DFT results

Within r2SCAN meta-GGA, BiBa2NbO6 [P4/mmm, no. 123] is found to have a density of states N(E) averaged over approximately E_F ± 0.2 eV of 0.117 states/eV per atom.

B2 NiGa was studied in DFT (PBE), where its unit cell dimension a equals 2.920 Å, its density equals 8.562 g cm⁻³ and its average nearest-neighbour interatomic distance equals 2.529 Å. When it is measured, a = 2.886 Å (diffraction).

LaYNb2O8 [C2, no. 5] (sheared by +1.12% between the [001] and [010] axes) was studied in optB88-vdW, where its theoretical minimum direct energy gap equals 3.703 eV.

BaCl2 [P-3m1, no. 164] was studied in PBE+D3(BJ), where its bulk modulus K equals 14 GPa. When BaCl2 (Pnma) is measured, the bulk modulus is 47.2 GPa.

Ba2SrTi3O9 [Pmm2, no. 25] (uniaxially strained by +2% along [010]) was studied in DFT (PBE), where its min. optical phonon freq. at Γ (imag. as negative) equals -213.0 cm^-1.

Within DFT (PBEsol), SnSi5 [P3m1, no. 156] (at the lattice parameters of GeSi5) is found to have an elastic constant C33 of 199.1 GPa, an elastic constant C44 of 42.61 GPa, a Poisson's ratio (Hill) of 0.331, a polycrystalline P-wave velocity of 6.867 km/s, a transverse acoustic velocity v_T in polycrystalline form of 3.452 km/s and an elastic Debye temperature θ_D of 421.4 K.

Se [P3121, no. 152] was studied in DFT (PBE) (remark: doubtful: it relaxed to a cell whose proportions differ from the given one's by over 8%), where its min. optical phonon freq. at Γ (imag. as negative) equals 89.42 cm^-1.

MnGa4 [Im-3m, no. 229] (biaxial ε_∥ = +2.4%, (001) plane) was studied in DFT (PBE), where its density of states N(E) averaged over approximately E_F ± 0.4 eV equals 0.353 states/eV per atom and its highest spin magnetic moment among all atomic sites equals 1.232 μ_B. Experimentally, MnGa4 (Im-3m) has an ordered moment of 0.8 μB (for Mn, at 1.5 K, by neutron powder diffraction, on a polycrystal).

2H-SiC (initial structure: wurtzite) was studied in DFT (PBE) (remark: doubtful: it includes the strain energy of another functional's geometry), where its ΔH_f equals -0.23 eV per atom. As measured, SiC (F-43m) has a formation enthalpy of -73.1 kJ/mol (give or take 0.033, at 298 K).

Within DFT (PBEsol), a 2D form of AlAs is found to have a valence band maximum below the vacuum level of 5.37 eV.

Ni3CuAl4 [P4/mmm, no. 123] (uniaxially strained by -1.5% along [001]) was studied in DFT (PBEsol), where its unit cell dimension a equals 4.085 Å, its cell length c equals 5.725 Å, its density equals 6.041 g cm⁻³, its average nearest-neighbour interatomic distance equals 2.486 Å, its minimum first-shell distance around Cu equals 2.511 Å and its maximum first-shell Cu–neighbour separation r_max equals 2.511 Å.

MgCuSe2 [P3m1, no. 156] was studied in PW91, where its density of states at the Fermi energy equals 0.604 states/eV per atom and its mean Fermi velocity ⟨v_F⟩ equals 3.217 10⁵ m/s.

Within PET-OMAD-S+D3(BJ) (machine-learned potential), Al3Ga3As4P2 [Cm] is found to have a min. optical phonon freq. at Γ (imag. as negative) of 58.23 cm^-1.

FePt3Ni2 [P2/m, no. 10] was studied in PET-OMat-S (machine-learned potential), where its atomic volume equals 13.2 Å³/atom.

Within DFT (PBE), Sn2CSiO8 [C2, no. 5] (biaxial ε_∥ = +1%, (100) plane) is found to have an atomic volume of 14.5 Å³/atom.

Within SevenNet-0+D3(BJ) (machine-learned potential), MoSeTe [R3m, no. 160] is found to have an atomic volume of 22.4 Å³/atom.